AlN (P63/mmc) was studied in DFT (LDA) (remark: doubtful: it includes the strain energy of another functional's geometry), where its energy of formation equals -1.26 eV per atom. Experimentally, AlN (P63mc) has a formation enthalpy of -75.6 kcal/mol (single crystal, 298.15 K, oxygen combustion calorimetry).

Within DFT-PBE, Fe2Ga3Al3 (P2/m) (+0.5% biaxial strain in the (001) plane) (remark: doubtful) is found to have a hole mass (harmonic mean over directions) of 1.035 m_e.

Within DFT (LDA), GeSi5 (P3m1) is found to have a volume of 20.2 Å³ per atom.

Within DFT-r2SCAN, Ge2Si4W3 (No. 12) (shear strain of +1.5% between the [001] and [010] directions) is found to have a density of states within about 0.2 eV of the Fermi level of 0.094 states/eV per atom.

Pb7GeO8 (Cm) was studied in DFT-r2SCAN, where its mean electron mass equals 0.45 electron masses.

A sheet of In3GaSe3S was studied in HSE06@PBE, where its ionization potential equals 6.48 eV.

Within TPSS, C6Si5Sn (No. 8) (remark: doubtful: it includes the strain energy of another functional's geometry) is found to have an energy of formation of -0.12 eV per atom.

InAlSe2Te (Cm) (+0.75% uniaxial strain along [100]) was studied in PBE+D3(BJ), where its density of states within about 0.2 eV of the Fermi level equals 0.124 states/eV per atom, its energy relative to the unstrained cell equals 0.236 meV/atom and its uniaxial stress, positive in tension equals 0.423 GPa.

SSeZn2 (No. 156) was studied in PET-OMat-S (machine-learned potential), where its volume equals 21.9 Å³ per atom.

Within DFT-PBE, Bi2O6ScTi (No. 146) is found to have a volume of 13.2 Å³ per atom.

CoRh2Si4 (No. 62) was studied in DFT-PBE, where its largest spin moment on one atom equals 0.000 μB.

Within PET-OMAD-S (machine-learned potential), Ag2O6TiW (No. 146) is found to have a shear modulus (Hill average) of 31.22 GPa, a Young's modulus (Hill average) of 87.40 GPa, an elastic constant C11 of 218.8 GPa, an elastic constant C12 of 127.5 GPa, an elastic constant C13 of 103.1 GPa and an elastic constant C33 of 207.1 GPa.

AlB2Ga2N5 (No. 44) (-2.4% isotropic strain within the (001) plane) was studied in rVV10, where its energy relative to the unstrained cell equals 14.08 meV/atom and its mean in-plane stress, positive in tension equals -10.70 GPa.

scheelite GeO4Th (+1.5% isotropic strain within the (001) plane) was studied in HSE03, where its calculated smallest direct gap equals 5.637 eV.

Within SevenNet-l3i5+D3(BJ) (machine-learned potential), BaS2 (No. 64) is found to have a volume of 29.9 Å³ per atom. In experiments on BaS2 (C2/c), the volume is 29.04 Å³/atom (diffraction).

Within DFT-PBE, PdHfO3 (R-3) (+3% uniaxial strain along [0001], other dimensions held) is found to have a mean distance to the nearest neighbour of 2.098 Å, a shortest distance from Hf to its first shell of neighbours of 2.047 Å and a longest distance from Hf to its first shell of neighbours of 2.197 Å.

B4GeZn (No. 47) was studied in DFT-PBEsol, where its energy of formation equals 0.42 eV per atom.

GaInO6Sc2 (No. 146) was studied in DFT-r2SCAN, where its hole mass (harmonic mean over directions) equals 1.504 m_e.

Within DFT-PBEsol, Rb2Au2Hf2PN3 (Fmm2) is found to have a hole mass (harmonic mean over directions) of 0.394 m_e.

Within DFT-PBEsol, AlC2Mn6Zn (No. 123) is found to have a density of states within about 0.2 eV of the Fermi level of 0.814 states/eV per atom, a spin polarisation near the Fermi level of -39.33 % and a largest spin moment on one atom of 2.303 μB.

AlIn4P2Sb3 (No. 44) (-1% isotropic strain within the (001) plane) was studied in DFT-r2SCAN, where its calculated band gap equals 0.34 eV.

Pb2SSe (R-3m) (-1% uniaxial strain along [1-100]) was studied in DFT-PBE, where its energy relative to the unstrained cell equals 0.516 meV/atom and its uniaxial stress, positive in tension equals -0.575 GPa.

Within DFT-PBE, STa (No. 62) is found to have a density of states within about 0.4 eV of the Fermi level of 0.571 states/eV per atom.

Within SevenNet-0 (machine-learned potential), S3W (No. 221) is found to have a volume of 25.3 Å³ per atom.